Calculated properties

revPBE predicts that Heusler GaNbNi2 (Fm-3m, #225) has a unit-cell edge length a of 6.021 angstrom. In experiments on GaNbNi2 (Fm-3m), a = 5.958 Å (Cu2MnAl type).

PBE0 predicts that Heusler AlHfPd2 has a volume of 16.3 Å3/atom.

hybrid DFT (HSE06) predicts that LiF (Fm-3m) has a ΔHf of -3.06 eV atom⁻¹. When it is measured, the formation enthalpy is -616.9 kJ/mol (298 K, NIST-JANAF thermochemical tables).

HISS gives orthorhombic ZnGeN2 (Pna21) (on the r2SCAN structure) a calculated band gap of 4.11 eV. When it is measured, the band gap is 3.42 eV (powder).

DFT (r2SCAN) gives jacobsite (Mn ferrite) a ΔHf of -1.79 eV atom⁻¹. Measurements on it find a formation enthalpy of -292.8 kcal/mol (spinel, 298 K, galvanic cell EMF).

BLYP gives uranium monoxide (UO) (Fm-3m, #225) a volume of 15.3 Å3/atom. Experimentally, it has a volume of 14.89 Å³/atom (diffraction).

r2SCAN+D4 gives AlTaNi2 (Fm-3m, #225) a volume of 13.0 Å3/atom.

revPBE+D3 predicts that CsCl-type zirconium cobalt has a spin contribution to the Zr magnetic moment of 0.06 μB and a spin contribution to the Co magnetic moment of 0.97 μB.

revTPSS gives titanium oxybromide (TiOBr) (Pmmn, #59) (remark: it relaxed far from the starting structure) a net spin moment of 0.00 Bohr magnetons per atom.

rev-vdW-DF2 gives In4P6S18 (P21/c, #14) a volume of 22.5 Å3/atom. In the lab, it shows a volume of 22.39 Å³/atom (diffraction).

HSEsol gives η-AuSn4 (Ccce) a volume of 24.6 Å3/atom. Measurements on AuSn4 (Aea2) find a volume of 24.84 Å³/atom (diffraction).

DFT (r2SCAN) predicts that cubic cesium tin trichloride has a unit-cell edge length a of 5.570 angstrom. Measurements on it find a = 5.589 Å (powder XRD).

rev-vdW-DF2 gives rock-salt lanthanum monosulfide (Fm-3m, #225) (remark: the same as without the splitting, since it is a metal in rev-vdW-DF2) a top Γ-point phonon frequency ν_max with the long-range dipole-dipole (LO-TO) correction of 264 1/cm.

PBE+U predicts that orthorhombic YFeO3 (Pnma) (remark: the highest of several in any direction) has an ωLO(q → 0) of 608 1/cm.

HSE06+D3 predicts that half-Heusler CdLiP has a volume of 17.7 Å3/atom.

DFT-PBE gives PbCuAsS3 (Pmn21) a ΔHf of -0.32 eV atom⁻¹.